Simulation summary

At the vdW-DF3-opt2 level, NaHTe (space group No. 11) shows a theoretical smallest direct gap of 1.956 eV. At the DD-RSH-CAM level, CsIO3 (space group R3m) (on the lattice of RbIO3) shows a theoretical smallest direct gap of 5.394 eV. In experiments on unstrained CsIO3 (R3m), the band gap is 4.2 eV (powder). According to HSE06 hybrid DFT, Pb2SSe (space group I-42d) has a theoretical smallest direct gap of 1.160 eV. When PbS0.5Se0.5 (alloy, Fm-3m) is measured, the band gap is 0.33 eV (300 K). According to GGA-PBEsol, baddeleyite (ZrO<sub>2</sub>) (P = 5 GPa) has a theoretical smallest direct gap of 3.858 eV. Experiment gives ZrO2 (monoclinic, P21/c) at ambient pressure a smallest direct gap of 5.3 eV (electron energy loss spectroscopy). At the DD-PBE0+SOC level, BaCaPtO<sub>3</sub> (space group No. 12) shows a theoretical smallest direct gap of 2.100 eV. According to DD-RSH-CAM, Rb2MgSiSe4 (space group I-42m) (on the lattice of Rb2MgSiS4) has a theoretical smallest direct gap of 4.603 eV. According to HSE06 hybrid DFT, RbCuTe (space group No. 187) has a theoretical smallest direct gap of 1.581 eV. At the WC level, Rb2ScCl5 (space group P4/mmm) (on the lattice of Cs2ScCl5) shows a theoretical smallest direct gap of 3.436 eV. According to PBE0, Ge2SiN4 (space group Imma) (-1.5% biaxial strain in the (001) plane) has a theoretical smallest direct gap of 4.504 eV. According to HSE06 hybrid DFT, ferroelectric LiTaO<sub>3</sub> (space group No. 161) (biaxially strained by +1.6% in the (10-10) plane) has a theoretical smallest direct gap of 5.316 eV. Experimentally, unstrained LiTaO3 (R3c) has a smallest direct gap of 4.9 eV (298 K). At the DD-r2SCANH level, fergusonite LuNbO<sub>4</sub> shows a theoretical smallest direct gap of 6.116 eV. According to r2SCAN meta-GGA, CsVCl<sub>6</sub> (space group No. 148) has a theoretical smallest direct gap of 1.210 eV. At the HSEsol+SOC level, HfIrAgSn (space group No. 119) shows a theoretical smallest direct gap of 1.412 eV. According to DFT-LDA, TaRuBi (space group No. 216) has a theoretical smallest direct gap of 0.972 eV. At the revM06 level, SiP (space group P-3m1) (+2% biaxial strain in the (0001) plane) shows a theoretical smallest direct gap of 3.482 eV. When unstrained SiP (Cmc21) is measured, the band gap is 1.71 eV. At the SCAN0 level, Mg<sub>2</sub>GeSiP<sub>4</sub> (space group No. 82) (in the Mg<sub>2</sub>SnSiP<sub>4</sub> lattice) shows a theoretical smallest direct gap of 3.171 eV.